DFT results

We ran HSE06+D3 on H3PO4 in Cm (at 1 GPa) and found that its theoretical energy gap is 7.9 eV.
When AlAu8 in #12 is calculated with TM, the enthalpy of formation is -0.1 eV atom⁻¹.
We ran DFT (PBEsol) on Sn5AuCo4 in #123 and found that its enthalpy of formation is 0.1 eV atom⁻¹.
When Sn3Ge2Si7 in #156 (under biaxial strain of -1% in the (11-20) plane) is calculated with DFT-LDA (remark: doubtful: the gap is so narrow that the bands may be crossed or inverted), the theoretical minimum direct energy gap is 0.068 eV.
We ran BEEF-vdW on 1T-Nb2CS2 in #164 and found that its atomic volume is 17 Å³ per atom. In experiments on it, the volume is 15.82 Å³/atom (diffraction).
We ran DFT (PBEsol) on IrTiZr in #74 (under biaxial strain of -0.5% in the (001) plane) and found that its atomic volume is 17 Å³ per atom.
We ran DFT (PBEsol) on Ni2Te3 in #148 and found that its atomic volume is 20 Å³ per atom.
We ran SOGGA11 on PbFBr in #63 (input structure in space group P21/m) and found that its theoretical minimum direct energy gap is 3.503 eV.
We ran vdW-DF on BaCs2F4 in #139 and found that its theoretical energy gap is 5.0 eV.
When Bi2As2Se3Te3 in #160 is calculated with r2SCAN+rVV10, the enthalpy of formation is -0.2 eV atom⁻¹.
When SrGaSiH in P3m1 (-2.4% biaxial strain in the (10-10) plane) is calculated with HSE06 hybrid DFT (remark: doubtful: two programs disagree under PBEsol), the ⟨dNN⟩ is 2.086 Å, the minimum distance from Ga to its nearest neighbors is 1.742 Å and the longest Ga–neighbour distance in the first coordination sphere is 1.742 Å.
When ScCsTe2 in #194 is calculated with RS-DDH, the theoretical minimum direct energy gap is 2.135 eV.
When PuSi in #62 is calculated with DFT-LDA, the electronic density of states near the Fermi level (within about 0.4 eV) is 2.946 states/eV per atom, the spin polarisation near the Fermi level is 76.96 % and the largest on-site spin moment is 5.145 μ_B.
We ran r2SCAN meta-GGA on AlAu3Sr2Ge4 in #115 (-0.8% uniaxial deformation along [001]) and found that its atomic volume is 21 Å³ per atom.
We ran optB88-vdW on Zr3TiC2Pb2 in #156 and found that its atomic volume is 18 Å³ per atom.
When Zn6Co3Ta2Hf in #35 is calculated with DFT (PBEsol), the atomic volume is 14 Å³ per atom.
We ran rev-vdW-DF2 on NbPt3S8 in P-3m1 and found that its electronic density of states near the Fermi level (within about 0.4 eV) is 0.224 states/eV per atom.
When TaSr6O8 in #225 ((001) biaxial strain, ε∥ = -3%, ε⊥ = 0) is calculated with r2SCAN meta-GGA, the electronic density of states near the Fermi level (within about 0.4 eV) is 0.317 states/eV per atom, the E_strained − E_unstrained is 21.51 meV per atom and the mean biaxial stress (tension positive) is -6.493 GPa.
When PdSi2 in Fm-3m is calculated with r2SCAN meta-GGA, the atomic volume is 16 Å³ per atom.
When C9H5N in #2 (pressure: 3 GPa) is calculated with r2SCAN+D4, the theoretical minimum direct energy gap is 3.038 eV.
We ran r2SCAN meta-GGA on Cu3NiCo in #44 (+1.8% shear deformation between [001] and [010]) and found that its magnetization M is 0.4 μB/atom.
We ran r2SCAN meta-GGA on C8H9N3O2S2 in #2 (remark: doubtful: it includes the strain energy of another functional's geometry) and found that its enthalpy of formation is -0.2 eV atom⁻¹.
We ran AM05 on SrHfPb2O6 in F-43m and found that its atomic volume is 15 Å³ per atom.
We ran r2SCAN meta-GGA on CuRh4Sc5 in #123 and found that its electronic density of states near the Fermi level (within about 0.2 eV) is 0.397 states/eV per atom.